Calculated properties

[r²SCAN+U] HgAl2CrCl8 in P-4: mean atomic volume = 29.4 Å³/atom
[GGA-PBE] orthorhombic LiSc₂GeSi in Cmmm: mean atomic volume = 18.4 Å³/atom
[GGA-PBE] orthorhombic K₄WZnP₄ in I222: mean atomic volume = 28.5 Å³/atom
[HSE] Ca(BH4)2 in P3121: mean atomic volume = 12.1 Å³/atom
[r²SCAN] marcasite-type cobalt diselenide: mean atomic volume = 17.4 Å³/atom [experimental value: CoSe2 (Pa-3): volume = 16.76 Å³/atom (diffraction)]
[GGA-PBE] CoMoCl5 in C2/m: mean atomic volume = 28.9 Å³/atom
[r²SCAN] Ba2FeWO6 in Fm-3m: mean atomic volume = 13.3 Å³/atom [experimental value: volume = 13.46 Å³/atom (diffraction)]
[HSE] hexagonal barium monoferrite in P6₃22: mean atomic volume = 16.3 Å³/atom [experimental value: BaFe2O4 (Cmc21): volume = 15.40 Å³/atom (diffraction)]